DFT results

DFT (LDA) run on tetragonal In3 Ru1 (P4_2/mnm, #136), (110)-plane biaxial strain: +2.4% finished: calculated band gap = 0.2 eV
DFT-PBEsol run on orthorhombic In2 K1 (Imma, #74) finished: density of electronic states g(E) within roughly 0.2 eV on either side of the Fermi level = 0.591 states/eV per atom, Hill shear modulus = 11.46 GPa, aggregate Young's modulus Y (VRH) = 29.73 GPa, ν (Hill average) = 0.297, longitudinal wave velocity of the polycrystalline aggregate = 2.876 km/s, speed of sound (shear waves, polycrystal) = 1.545 km/s
MACE-MPA-0 (machine-learned potential) run on rhombohedral Au1 O2 Y1 (R-3m, #166) finished: bulk modulus B_0 = 118 GPa
hybrid DFT (HSE06) run on tetragonal tin(IV) selenide (I-42d, #122) finished: calculated band gap = 2.2 eV; vs experiment: SnSe2 (P-3m1): band gap 1.2 eV (300 K, optical absorption)
WC run on trigonal niobium subcarbide (P-3m1, #164), uniaxial [0001] strain of -3.6%, laterally clamped finished: density of electronic states g(E) within roughly 0.2 eV on either side of the Fermi level = 0.539 states/eV per atom, average v_F = 3.232 10⁵ m/s
DFT (r2SCAN) run on trigonal Pb1 Se3 Te1 Zn3 (P3m1, #156) finished: crystal density = 5.858 g/cm3, average distance from each atom to its closest neighbor = 2.562 Å, lattice constant a = 4.085 Å, unit-cell parameter c = 15.06 Å, average nearest-neighbor distance at the 4-coordinate Pb site = 3.066 Å
hybrid DFT (HSE06) run on tetragonal Co2 Ge2 Zr1 (I4/mmm, #139), (110) in-plane biaxial strain of +1.6%, no out-of-plane cell relaxation (remark: without LO-TO splitting) finished: highest-frequency Γ mode without LO–TO splitting = 333 cm⁻¹
rev-vdW-DF2 run on BaSrCu2Sb2 (Imm2) finished: density of electronic states g(E) within roughly 0.4 eV on either side of the Fermi level = 0.220 states/eV per atom
WC run on tetragonal Ag8 Ni1 (I4/mmm, #139) finished: density of electronic states g(E) within roughly 0.2 eV on either side of the Fermi level = 0.341 states/eV per atom
DFT (r2SCAN) run on rhombohedral Ca1 Cl6 Ge1 Na2 (R3, #146), (0001)-plane biaxial strain: -0.75% finished: lattice constant a = 6.875 Å, unit-cell parameter c = 18.71 Å, crystal density = 2.416 g/cm3, average distance from each atom to its closest neighbor = 2.697 Å, minimum first-shell distance around Cl = 2.669 Å, d_max from Cl to its first coordination shell = 2.859 Å
MACE-MPA-0+D3(BJ) (machine-learned potential) run on monoclinic Ga4 S1 Se2 Te1 (Pm, #6) finished: average volume per atom = 25 Å³ per atom
DFT-PBEsol run on tetragonal Nb1 O6 Sr2 Ti1 (I4/m, #87), fixed Sr2AlNbO6 cell finished: density of electronic states g(E) within roughly 0.2 eV on either side of the Fermi level = 0.198 states/eV per atom
hybrid DFT (HSE06) run on orthorhombic Ge1 Si4 Sn3 (Pmm2, #25) finished: average volume per atom = 25 Å³ per atom
r2SCAN+D4 run on monoclinic Au2 Br3 I1 Rb6 (C2, #5) finished: electron band mass = 0.76 mₑ
hybrid DFT (HSE06) run on rhombohedral Cd3 In2 O6 (R3m, #160) finished: average volume per atom = 15 Å³ per atom
HISS run on hexagonal Ga3 Ni1 Rh2 Zr3 (P-62m, #189) finished: density of electronic states g(E) within roughly 0.2 eV on either side of the Fermi level = 0.227 states/eV per atom
DFT-PBEsol run on orthorhombic Cu5 Mn1 (Cmmm, #65) finished: E_form = 0.1 eV atom⁻¹
DFT-PBEsol run on orthorhombic Mo3 Nb4 Pt1 (Pmmm, #47), (001)-plane biaxial strain: +4.5% (remark: without LO-TO splitting) finished: highest-frequency Γ mode without LO–TO splitting = 247 cm⁻¹
DFT-PBEsol run on tetragonal Al1 Bi2 Ga2 P1 (I-4m2, #119) finished: density of electronic states g(E) within roughly 0.2 eV on either side of the Fermi level = 0.061 states/eV per atom, Hill shear modulus = 25.48 GPa, aggregate Young's modulus Y (VRH) = 65.60 GPa, single-crystal elastic constant C11 = 87.96 GPa, single-crystal elastic constant C12 = 27.37 GPa, single-crystal elastic constant C13 = 38.27 GPa
DFT (LDA) run on B3 magnesium telluride, +1% [001] uniaxial strain finished: calculated smallest valence-to-conduction band gap at the same k-point = 2.157 eV; vs experiment: unstrained MgTe (F-43m): band gap 3.5 eV (quoted in the Experimental column of Table 1)
SevenNet-0 (machine-learned potential) run on trigonal Be1 Mn3 Te4 (P3m1, #156) (remark: not the ground state) finished: single-crystal elastic constant C44 = 7.83 GPa, ν (Hill average) = 0.386, longitudinal wave velocity of the polycrystalline aggregate = 3.458 km/s, speed of sound (shear waves, polycrystal) = 1.488 km/s, elastic Debye temperature θ_D = 161.3 K
DFT-PBEsol run on orthorhombic Be1 Se1 Te4 Zn4 (Imm2, #44), (001)-plane biaxial strain: -0.75% finished: lowest zone-centre optic mode frequency (negative when imaginary) = 44.41 cm⁻¹, mean electronic dielectric constant ε_∞ = 8.503, polarization-averaged long-wavelength refractive index = 2.916
DFT-PBEsol run on HfTi2N2 (Immm) finished: ρ(300 K) = 19 μΩ-cm
hybrid DFT (HSE06) run on orthorhombic Al1 In2 N4 Sc1 (Cmmm, #65), pressurized to 4.5 GPa finished: lattice constant a = 6.288 Å, lattice constant b = 8.878 Å, unit-cell parameter c = 3.159 Å, crystal density = 6.734 g/cm3, average distance from each atom to its closest neighbor = 2.170 Å, minimum first-shell distance around N = 2.091 Å
DD-PBE0 run on hexagonal Cs1 Na1 Te1 (P-6m2, #187) finished: calculated smallest valence-to-conduction band gap at the same k-point = 2.993 eV
HISS run on monoclinic Ta10 V1 Zr1 (C2/m, #12) finished: density of electronic states g(E) within roughly 0.4 eV on either side of the Fermi level = 1.056 states/eV per atom
r2SCAN+D3(BJ) run on rhombohedral Ge1 Sb1 Se3 (R-3, #148) finished: E_form = -0.3 eV atom⁻¹
LAK run on tetragonal Al4 As3 In1 N2 (I-4m2, #119) finished: average volume per atom = 18 Å³ per atom
hybrid DFT (HSE06) run on monoclinic Ag2 Fr1 Rb1 Te2 (C2/m, #12) finished: lattice constant a = 8.394 Å, lattice constant b = 4.849 Å, unit-cell parameter c = 11.00 Å, crystal density = 5.779 g/cm3, average distance from each atom to its closest neighbor = 3.172 Å, average nearest-neighbor distance around Ag (CN = 3) = 2.799 Å
DFT (LDA) run on tetragonal Ni1 Pd1 Sn1 (P4/nmm, #129) finished: density of electronic states g(E) within roughly 0.2 eV on either side of the Fermi level = 0.267 states/eV per atom
DFT-PBEsol run on tetragonal Ag1 Ni5 (P4/mmm, #123) finished: single-crystal elastic constant C13 = 167.1 GPa, single-crystal elastic constant C33 = 243.9 GPa, single-crystal elastic constant C44 = 110.1 GPa, maximum local spin moment = 0.674 μB, ν (Hill average) = 0.321, longitudinal wave velocity of the polycrystalline aggregate = 5.622 km/s
PBEsol+SOC run on monoclinic Ge1 Si7 (Cm, #8) finished: average volume per atom = 20 Å³ per atom